First-principles data

GGA-PBEsol predicts that tetragonal Al2SbBi (I-42d) (remark: without LO-TO splitting) has a top optical phonon of 325 cm⁻¹. SCAN predicts that IrNiGe4 (P4/mmm) has a density of states within about 0.2 eV of the Fermi level of 0.284 states/eV per atom. MACE-MPA-0 (machine-learned potential) predicts that tetragonal TiCu3In2 (P4/mmm) has a volume of 16.3 Å³ per atom. PET-OMat-S (machine-learned potential) gives tetragonal GaAl5P6 (P-4m2) a mean lattice thermal conductivity at 300 K of 44.29 W/(m K), a lattice thermal conductivity across the c axis at 300 K of 50.84 W/(m K), a lattice thermal conductivity along the c axis at 300 K of 31.19 W/(m K) and a mean lattice thermal conductivity at 300 K with a single isotope of each element of 44.84 W/(m K). GGA-PBEsol gives monoclinic CuAu3Ag8 (C2/m) a volume of 16.3 Å³ per atom. HSE12 predicts that orthorhombic HfTaSi (Fmmm) has a calculated band gap of 0.00 eV. PET-OMat-S (machine-learned potential) gives rutile-type zirconium(IV) oxide (remark: without LO-TO splitting) a top optical phonon of 745 cm⁻¹. As measured, ZrO2 (monoclinic, P21/c) has a highest zone-centre phonon of 753 cm⁻¹ (powder, Raman spectroscopy). r²SCAN predicts that monoclinic Cd2C3 (C2/m) has a density of 5.772 g/cm³, a mean distance to the nearest neighbour of 1.705 Å, a lattice constant a of 6.781 Å, a lattice constant b of 3.960 Å, a lattice constant c of 6.129 Å and a β of the conventional cell of 114.2 °. MACE-MPA-0 (machine-learned potential) predicts that tetragonal MgLu2SiO6 (I4/m) has a lowest optical phonon at the zone centre (negative if imaginary) of -205.8 cm⁻¹. HSE gives monoclinic La2MoWN6 (Pm) a mean distance from W to its 6 nearest neighbours of 2.051 Å and a mean distance from Mo to its 6 nearest neighbours of 2.054 Å. GGA-PBEsol gives cubic lead(II) metasilicate (Pm-3m) a lowest optical phonon at the zone centre (negative if imaginary) of 135.1 cm⁻¹, a mean electronic relative permittivity of 6.043, a long-wavelength refractive index (mean over directions) of 2.458 and a birefringence (extraordinary less ordinary index) of 0.000. When PbSiO3 (alamosite, P2/c) is measured, the size of the birefringence is 0.021 (single crystal, at 589 nm). When PbSiO3 (monoclinic) is measured, the refractive index is 1.961 (at 589 nm, anisotropic crystal). PET-OMAD-S (machine-learned potential) predicts that trigonal PbAg2Se2 (P-3m1) has a volume of 23.6 Å³ per atom. GGA-PBEsol gives tetragonal SrRh2B2N (I4/mmm) an energy of formation of -0.82 eV per atom. GGA-PBEsol predicts that InAlGe2 (P4/mmm) has a volume of 20.0 Å³ per atom. HSE gives rhombohedral caesium hexafluoroosmate(V) (R-3) (+3% uniaxial strain parallel to [1-100]) (remark: doubtful: two programs disagree under PBEsol) a shortest distance from Cs to its first shell of neighbours of 3.185 Å, a longest distance from Cs to its first shell of neighbours of 3.384 Å and a mean transverse strain of -0.580 %. LDA predicts that orthorhombic Rb3Ag2I5 (Immm) has a mean electron mass of 0.26 electron masses. HSE gives ScGe (Cmcm) a calculated band gap of 0.00 eV. PET-MAD-S 1.6 (machine-learned potential) predicts that NbRhCu4 (F-43m) (at 3 GPa) has a volume of 12.4 Å³ per atom. r²SCAN+D3(BJ)-ATM+SOC gives rhombohedral Cu2SnCl6 (R3) a volume of 23.1 Å³ per atom. PBEsol+DMFT predicts that Rh3PtAl4 (Pmmm) (at 3 GPa) has a largest lasting moment of a d shell in the paramagnet of 0.041 μB, a largest instantaneous moment of a d shell of 1.112 μB and a mass enhancement of the quasiparticles of 1.052. PET-OMat-S (machine-learned potential) gives Zn2SiGePAs3 (P1) (remark: without LO-TO splitting) a top optical phonon of 423 cm⁻¹. PBEsol+DMFT predicts that HfV2Pd2 (Cmcm) has a largest lasting moment of a d shell in the paramagnet of 0.506 μB, a largest instantaneous moment of a d shell of 2.000 μB and a mass enhancement of the quasiparticles of 1.374. r²SCAN predicts that LiVSe3 (Cm) has a mean distance from the Se site to its first shell of neighbours of 2.365 Å. r²SCAN+D3(BJ) gives monoclinic SnPtS3Se (Cm) (uniaxially strained by +3% along [001], zero transverse strain) a lowest optical phonon at the zone centre (negative if imaginary) of 93.64 cm⁻¹.